Simulation summary

## PbCdS2 (P3m1), at p = 3 GPa
PBEsol results
calculated smallest direct gap: 1.699 eV

## LaLuO3 (lanthanum lutetium oxide) (R-3c), at p = 4 GPa
PBEsol results
calculated smallest direct gap: 3.815 eV
observed: LaLuO3 (Pnma): optical gap 5.6 eV (at an unstated temperature, on a single crystal)

## InLiMoO4 (Cm)
MACE-MPA-0 (machine-learned potential) results
lowest optical phonon at the zone centre (negative if imaginary): -53.15 cm⁻¹

## V3CrO8 (C2/m), under biaxial strain of +3% in the (100) plane
PBE results
density of states within about 0.4 eV of the Fermi level: 0.484 states/eV per atom
spin polarisation near the Fermi level: 91.13 %
largest spin moment on one atom: 2.565 μB
mean in-plane stress, positive in tension: 8.797 GPa

## Ba2MnNiO6 (P4/mmm), uniaxially strained by +1% along [110]
PET-OMat-S (machine-learned potential) results
volume: 13.2 Å³ per atom

## Ba2LiScO4 (P4/mmm), under biaxial strain of +1% in the (001) plane
PBEsol results
volume: 17.1 Å³ per atom

## Pb3Sn3STe5 (Pmmm), uniaxially strained by -0.75% along [001]
PBE results
volume: 32.8 Å³ per atom

## Rh4SiAs (R-3m)
PET-OMat-S (machine-learned potential) results
remark: without LO-TO splitting
top optical phonon: 356 cm⁻¹